## CoNi2, film with its surfaces parallel to the (0001) planes, film thickness ~12 Å, {111}-oriented with respect to the parent cubic axes
PBEsol results
vacuum work function: 5.01 eV

## MoCrAl [I4mm]
PBEsol results
density of states N(E) averaged over approximately E_F ± 0.4 eV: 0.770 states/eV per atom

## (110) cubic Na3Bi surface, 5.4 Å thick
MS2 results
ionisation energy: 2.97 eV

## TiPtSiGe [Pmc21]
PET-OMAD-S (machine-learned potential) results
remark: doubtful: it relaxed to a cell whose proportions differ from the given one's by over 8%; without LO-TO splitting
maximum zone-center phonon frequency (no LO-TO splitting): 398 cm⁻¹

## InGa4AsP4 [#82]
PET-OMat-S+D3(BJ) (machine-learned potential) results
bulk modulus K: 75 GPa

## (010) GeSi5 surface [#44], slab thickness 5.8 Å, H-passivated
PBE results
calculated E_g (direct): 1.473 eV

## (11-20) Sn2GeSeTe2 surface [#156], 4.3 Å thick
HSE06 results
electron affinity (EA): 3.73 eV

## Mg2ZnO3 [#71], V_Mg^×, simulation box of 30 atoms
PBE results
remark: doubtful: the moment doesn't fit the electron count, so bands are partly filled on this k-mesh
net μ_spin per cell: 0.973 μ_B
largest single-site spin moment (m_max): 0.099 μ_B

## MgCd2ZnS2O2 [#38]
PBEsol results
formation energy from the elements: -1.18 eV atom⁻¹

## BaSrTi2O6 [#160], Cl_O (6-fold site), substitution level 1/18
PBEsol results
substitution energy: 2.97 eV

## (001) beta-Sn surface [#141], 6.3 Å thick
LDA results
remark: doubtful
vacuum work function: 4.33 eV
experiment: Sn (I41/amd): work function = 4.42 eV

## ordered Ge0.25Si0.75O2 [#65], N_O (site 3 of 3), N doping level: 12.5%
PBE results
remark: doubtful
largest single-site spin moment (m_max): 0.299 μ_B